Simulation summary

| formula | symmetry | observed | functional | volume [Å³/atom] |
|---|---|---|---|---|
| CdKAs3O6 | P3c1, no. 158 | - | r2SCAN | 17 |
| Na5CaSnSb | P-6m2 | - | r2SCAN+rVV10 | 30 |
| Li3Au2I5 | C2221 | - | r2SCAN | 34 |
| AlSiAs | Pnma, no. 62 | - | HSE06+D3 | 22 |
| CaNH2Br | Imma, no. 74 | - | r2SCAN | 17 |
| BaNiP | P63/mmc | - | r2SCAN | 22 |
| ZnCs4P2 | R-3m, no. 166 | - | r2SCAN+rVV10 | 42 |
| scheelite-type ReNaO4 | - | - | r2SCAN | 14 |
| WLi4O5 | P-1, no. 2 | - | r2SCAN+U | 9 |
| RbB2F7 | C2 | - | r2SCAN+rVV10 | 15 |
| NaF | P4_2/m, no. 84 | NaF (Fm-3m): volume = 12.44 Å³/atom (303 K, diffraction) | r2SCAN+rVV10 | 14 |
| VScBa2O6 | Fm-3m, no. 225 | - | r2SCAN | 13 |
| CeNF | P4/nmm, no. 129 | - | r2SCAN+rVV10 | 14 |
| CdHfF6 | R-3 | - | r2SCAN | 17 |
| GaAgSiSe4 | I-4, no. 82 | - | r2SCAN | 25 |
| VCuK2Se4 | Fddd, no. 70 | volume = 27.39 Å³/atom (293 K, diffraction) | r2SCAN | 28 |
| TiYO2N | P6_3/mmc, no. 194 | - | r2SCAN+rVV10 | 12 |
| AuBa2N | P-3m1, no. 164 | - | r2SCAN+rVV10 | 27 |
| scheelite-type ReTlO4 | - | ReTlO4 (P21/c): volume = 18.22 Å³/atom (diffraction) | r2SCAN | 18 |
| Bi2YO4Br | P4/mmm, no. 123 | volume = 17.10 Å³/atom (diffraction) | r2SCAN | 17 |
| Rh2Nb2Y | I4/mmm, no. 139 | - | PBEsol | 18 |
| Ag2BaGe2 | I4/mmm, no. 139 | volume = 22.42 Å³/atom (diffraction) | r2SCAN | 23 |
| rhombohedral GeSe | - | GeSe (Pnma): volume = 22.57 Å³/atom (diffraction) | r2SCAN+rVV10 | 23 |
| ThCeN2Te | I4mm, no. 107 | - | r2SCAN | 21 |